First-principles data

Task: estimate the PET-OMat-S+D3(BJ) (machine-learned potential) result for a 2D sheet of monoclinic BiSbSeTe2 (No. 10) (1 monolayer).
Answer: cleavage energy Ecl 0.39 J m-2

Q: What does SevenNet-l3i5 (machine-learned potential) give for rock-salt LiCl(110) (5.4-Å-thick slab)?
A: The surface energy is 0.36 J m-2.

Q: What does HSE03 give for tetragonal SnSiO4(100) (No. 113) (8.9-Å-thick slab)?
A: The theoretical lowest direct bandgap is 3.443 eV.

Q: What does PBE+D3(BJ) give for trigonal NbTaO3Se (No. 157)?
A: The theoretical band gap is 0.00 eV.

Q: What does optB88-vdW give for TaAs (I41md) (remark: doubtful)?
A: The theoretical highest occupied to lowest unoccupied eigenvalue gap is 0.124 eV.

Q: What does r2SCAN+D3(BJ)-ATM give for monoclinic NbTaO5(010) (No. 11) (9.6-Å-thick slab)?
A: The electron affinity is 3.91 eV.

Q: What does DFT-LDA give for neutral Va_Li (site 2 of 2) in tetragonal Li3PS4 (No. 121) (32 atoms per supercell) (remark: doubtful: the moment doesn't fit the electron count, so bands are partly filled on this k-mesh)?
A: The cell spin magnetic moment is 0.558 Bohr magnetons and the largest atomic spin magnetic moment is 0.028 Bohr magnetons.

Task: estimate the PET-OMAD-S (machine-learned potential) result for monoclinic Si3Ge (No. 9).
Answer: formation energy 0.12 eV/atom

Q: What does DFT-LDA give for hexagonal Cs3OCl (No. 194)?
A: The formation energy is -1.83 eV/atom.

Task: estimate the DFT (PBE) result for S_N (site 2 of 4) in α-Si3N4 (No. 159) (1/16 substitution) (remark: doubtful: the moment doesn't fit the electron count, so bands are partly filled on this k-mesh).
Answer: cell spin magnetic moment 0.889 Bohr magnetons and largest atomic spin magnetic moment 0.043 Bohr magnetons

Task: estimate the DFT (PBE) result for the (001) surface of TiCoSi (Pnma) (13.8 Å film).
Answer: surface energy 2.70 J m-2

Task: estimate the SCAN result for cubic SnAu4Sc4Ge3 (No. 215).
Answer: me* 0.64 m_e

Task: estimate the r2SCAN meta-GGA result for the (100) surface of NbNiAl2 (I-4m2) (7.6 Å film).
Answer: average DOS within approximately ±0.2 eV of the Fermi level 0.829 states/eV per atom

Q: What does RPBE give for monoclinic Pt6Si3Ge (No. 12)?
A: The average DOS within approximately ±0.4 eV of the Fermi level is 0.358 states/eV per atom.

Q: What does PBE+D4 give for orthorhombic In2Ga2Sr(010) (No. 44) (7.3-Å-thick slab) (remark: doubtful: it includes the strain energy of another functional's geometry)?
A: The surface energy is 0.67 J m-2.

Q: What does MACE-MPA-0 (machine-learned potential) give for B2 AlRu?
A: The atomic volume is 13.6 Å³ per atom.
Experimentally, it has a volume of 13.39 Å³/atom (diffraction).